Simulation summary

Q: What does PET-OMat-S (machine-learned potential) give for Fe3Co3PdNi5 (Pmm2) (under 16 GPa)?
A: The atomic volume is 10 Å^3/atom.

Q: What does HSE06 give for bismuth oxysulphide (Pnnm) (under 4.5 GPa)?
A: The lattice parameter a is 3.776 Å, the b is 11.74 Å, the length of lattice vector c is 3.775 Å, the mass density is 9.562 g/cm3, the mean nearest-neighbour distance is 2.449 Å and the shortest S nearest-neighbour distance is 3.144 Å.
Measurements on Bi2O2S (Pnnm) find a = 3.874 Å (X-ray diffraction, on the paper's own axes).

Q: What does GAM give for fergusonite lutetium orthoniobate (C2/c) (under biaxial strain of +4.5% in the (001) plane, other dimensions fixed)?
A: The calculated lowest direct bandgap is 3.720 eV.

Task: estimate the PET-OMat-S (machine-learned potential) result for Ca2Ni3As (R-3m).
Answer: formation energy per atom -0.4 eV per atom